Simulation summary

Within vdW-DF-cx, ordered SbTe0.5S0.5 (space group P2_1/m) is found to have a V/N of 29 A^3/atom.
Tc2V3F15 (space group C2) was studied in r²SCAN+U, where its V/N equals 15 A^3/atom.
WCCl (space group Pmmn) was studied in r²SCAN+rVV10, where its V/N equals 17 A^3/atom.
Within r²SCAN+rVV10, CrBaBr4 (space group I4/mcm) is found to have a V/N of 33 A^3/atom.
Within r²SCAN+U, TcCoLu2O6 (space group P2_1/m) is found to have a V/N of 11 A^3/atom.
Within r²SCAN+U+rVV10, CoBr2·2H2O (space group C2/m) is found to have a V/N of 14 A^3/atom.
Within r²SCAN+rVV10, α-Bi2O3 is found to have a V/N of 16 A^3/atom. Experimentally, it has a volume of 16.47 Å³/atom (diffraction).
Within r²SCAN, MoLiP2O7 (space group C2) is found to have a V/N of 11 A^3/atom. Measurements on MoLiP2O7 (P21) find a volume of 12.40 Å³/atom (diffraction).
Within r²SCAN+rVV10, TaCsI6 (space group C2/c) is found to have a V/N of 40 A^3/atom.
CrMoB4 (space group P6_3mc) was studied in r²SCAN, where its V/N equals 8 A^3/atom.
Within r²SCAN, PbK4O4 (space group P-1) is found to have a V/N of 21 A^3/atom. Experiment gives PbK4O4 (P-1) a volume of 20.79 Å³/atom (diffraction).
Within r²SCAN+U, CoCa4O5 (space group R-3m) is found to have a V/N of 13 A^3/atom.
InF3 (space group R-3c) was studied in r²SCAN+rVV10, where its V/N equals 14 A^3/atom. In the lab, it shows a volume of 15.19 Å³/atom (diffraction).
Within r²SCAN, K2SbF5 (space group Cmcm) is found to have a V/N of 17 A^3/atom. When it is measured, the volume is 17.31 Å³/atom (diffraction).
Within r²SCAN, PbCdMg4 (space group Amm2) is found to have a V/N of 23 A^3/atom.
Within r²SCAN, SnMnZr (space group P4/nmm) is found to have a V/N of 20 A^3/atom.